First-principles data

According to HSE06, Pb4SnSeTe4 (No. 12) has a lattice constant a of 15.04 Å, a lattice constant b of 4.535 Å, a lattice constant c of 11.11 Å, a density of 7.736 g/cm³, a mean distance to the nearest neighbour of 3.147 Å and a β of the conventional cell of 119.5 °. At the SevenNet-l3i5 (machine-learned potential) level, IrCa2B (No. 160) shows a shear modulus (Hill average) of 13.10 GPa, a Young's modulus (Hill average) of 35.04 GPa, an elastic constant C11 of 97.54 GPa, an elastic constant C12 of 55.38 GPa, an elastic constant C13 of 5.93 GPa and an elastic constant C33 of 42.95 GPa. According to GGA-PBEsol, SbAlO3 (No. 160) has a mean electronic relative permittivity of 5.342, a long-wavelength refractive index (mean over directions) of 2.311 and a birefringence (extraordinary less ordinary index) of -0.145. When Al2O3 (R-3c) is measured, the volume is 8.49 Å³/atom (diffraction). At the PET-OMat-S (machine-learned potential) level, Al2O3 (P63/mmc) shows a volume of 9.3 Å³ per atom. According to GGA-PBEsol, Be2Al2Si2P5N (P1) (-2.4% uniaxial strain along [100]) has an energy relative to the unstrained cell of 4.837 meV/atom and a uniaxial stress, positive in tension of -4.080 GPa. At the PBEsol on HSE06 bands + SOC level, SnHfO4 (No. 119) shows an electron mobility at 300 K (mean over directions) of 155.2 cm²/(V s), an electron mobility at 300 K (in the basal plane) of 154.9 cm²/(V s) and an electron mobility at 300 K (along c) of 155.8 cm²/(V s). According to GGA-PBEsol, AlIn5Sb6 (No. 115) has a calculated band gap of 0.00 eV. According to SevenNet-l3i5 (machine-learned potential), PdKCsI4 (No. 47) has a bulk modulus of 7 GPa. At the r2SCAN-L level, SnRu3Ti2 (No. 164) shows a calculated smallest direct gap of 0.626 eV. At the GGA-PBEsol level, PbSnGe3Si3 (No. 6) (+2% biaxial strain in the (001) plane) shows a density of states within about 0.2 eV of the Fermi level of 0.075 states/eV per atom, an energy relative to the unstrained cell of 7.692 meV/atom and a mean in-plane stress, positive in tension of 2.456 GPa. According to r²SCAN, InLa3S6 (No. 146) has a calculated smallest direct gap of 2.393 eV. According to LDA, rhombohedral Sb has a highest zone-centre vibration of the computed cell of 152.7 cm⁻¹. At the r²SCAN level, SnMnIn (No. 129) shows a volume of 22.2 Å³ per atom. At the HSE06 level, TiMgSe3 (No. 148) (on the lattice of MgSiSe3) shows a calculated smallest direct gap of 1.487 eV. According to rVV10, Bi4As2S3 (No. 164) has a volume of 27.5 Å³ per atom. According to r²SCAN, Ga2IrSc (No. 63) (+1.5% uniaxial strain along [010]) has a volume of 16.8 Å³ per atom.